polar o-Hf0.5Zr0.5O2 with 6.25% of the cations replaced by Ge, (111) film at -1% biaxial strain, one quasi-random Hf15Zr15Ge2O64 cell, uniform polarization reversal with oxygen crossing the cation planes, through Pbcm by HSE06 on r2SCAN+rVV10 geometries (remark: not checked against measurements) -> ferroelectric switching barrier 184.3 meV per formula unit
CaPd5 (P6/mmm) by DFT (r2SCAN) -> cell parameter a 5.2953 Å, unit-cell edge length c 4.4236 Å [lab value: a = 5.147, c = 4.224 Å (diffraction)]
the gas-phase dissociative ionization e⁻ + AsHI → AsI⁺ + H + 2 e⁻ by B2GP-PLYP-D3(BJ)//ωB97X-D3(BJ) (remark: not checked against measurements) -> 0 K thermochemical limit for the reaction 11.01 eV
gaseous TeH(iPr), name: hydrido(isopropyl)tellurium by ωB97M-V//ωB97X-D3(BJ) (remark: not checked against measurements; spin-contaminated) -> VDE of the anionic complex of weakly interacting fragments 2.12 eV